First-principles data

Crystal  Symmetry  System  Functional  Remark  top zone-centre optical mode [cm⁻¹]  measured
gallium niobate  F-43m, #216  +1.5% uniaxial strain along [110], other dimensions held  r2SCAN meta-GGA  without LO-TO splitting  1009  -
In2SnBi2  C2/m, #12  -  DFT (PBEsol)  without LO-TO splitting  109  -
yttrium orthovanadate  I4_1/amd, #141  +4.5% shear strain between [001] and [100]  vdW-DF-cx  without LO-TO splitting  904  unstrained YVO4 (I41/amd): highest zone-centre phonon = 891 cm⁻¹ (powder, FT-Raman)
Sn2Pb3S2Te3  Cm, #8  -  r2SCAN meta-GGA  without LO-TO splitting  219  -